First-principles data

Ru6TiSi5 in No. 65 (+0.5% uniaxial strain along [010]) was studied in r²SCAN, where its volume per atom equals 13 Å³ per atom.
Within PET-MAD-S 1.6+D3(BJ) (machine-learned potential), C8H8Cl4 in No. 14 is found to have a volume per atom of 12 Å³ per atom.
Within GGA-PBEsol, ReUB3 in No. 194 (+2.4% biaxial strain in the (0001) plane) is found to have a volume per atom of 12 Å³ per atom. In the lab, unstrained ReUB3 (P63/mmc) shows a volume of 11.40 Å³/atom (diffraction).
BaScRhO6 in P312 was studied in GGA-PBEsol, where its volume per atom equals 15 Å³ per atom.
Ru5W2 in No. 166 was studied in PET-OMAD-S (machine-learned potential), where its volume per atom equals 14 Å³ per atom.
Within PET-OMat-S (machine-learned potential), PtRh5Fe2 in No. 139 (-1.5% biaxial strain in the (001) plane) is found to have a volume per atom of 13 Å³ per atom.
BiCaPO6 in No. 149 was studied in SevenNet-0 (machine-learned potential), where its volume per atom equals 13 Å³ per atom.
Within r²SCAN, Ta3Co5 in Cmmm (-3.6% uniaxial strain along [010]) is found to have a volume per atom of 13 Å³ per atom.
Within GGA-PBEsol, MnFe4Ni3 in C2 (remark: doubtful) is found to have a volume per atom of 11 Å³ per atom.
Within GGA-PBEsol, PbZrBaO5 in No. 15 (-0.5% biaxial strain in the (100) plane) is found to have a volume per atom of 16 Å³ per atom.
InTi4CN2 in No. 187 was studied in mBEEF, where its volume per atom equals 12 Å³ per atom.
Bi2Pb2S7 in No. 74 was studied in MACE-MPA-0 (machine-learned potential), where its volume per atom equals 27 Å³ per atom.
Tl2BeGeTe4 in No. 42 was studied in GGA-PBEsol, where its volume per atom equals 28 Å³ per atom.
Within r²SCAN, Al4AgPtSc2 in No. 38 is found to have a volume per atom of 18 Å³ per atom.
Nb3Ru4In in R-3m (-1.5% biaxial strain in the (0001) plane) was studied in MACE-MPA-0 (machine-learned potential), where its volume per atom equals 16 Å³ per atom.
Within rVV10, Sn4SSe6Te in P3m1 is found to have a volume per atom of 27 Å³ per atom.
Within GGA-PBEsol, CuAg in No. 11 (+0.75% uniaxial strain along [001]) is found to have a volume per atom of 14 Å³ per atom.
Within GGA-PBEsol, Co3PtNb2 in No. 166 (+2% uniaxial strain along [1-100]) is found to have a volume per atom of 13 Å³ per atom.
Within PET-OMat-S (machine-learned potential), dimagnesium diphosphate in No. 14 is found to have a volume per atom of 11 Å³ per atom. Experiment gives Mg2P2O7 (C2/m) a volume of 10.69 Å³/atom (diffraction).
Ca2TeF2 in No. 164 (-1.5% biaxial strain in the (11-20) plane) was studied in vdW-DF2, where its volume per atom equals 22 Å³ per atom.
Within HSE, SbSO in No. 139 (at 4 GPa) is found to have a volume per atom of 16 Å³ per atom.
Al5CoRu5Nb in No. 119 was studied in r2SCAN+rVV10, where its volume per atom equals 13 Å³ per atom.
Mo3TaSe8 in No. 187 (-1.6% biaxial strain in the (0001) plane) was studied in GFN1-xTB (tight binding) (remark: doubtful: it relaxed to a cell whose proportions differ from the given one's by over 8%), where its volume per atom equals 19 Å³ per atom.
Within PET-OMAD-S+D3(BJ) (machine-learned potential), γ-indium(II) selenide (-1% uniaxial strain along [1-100]) is found to have a volume per atom of 27 Å³ per atom.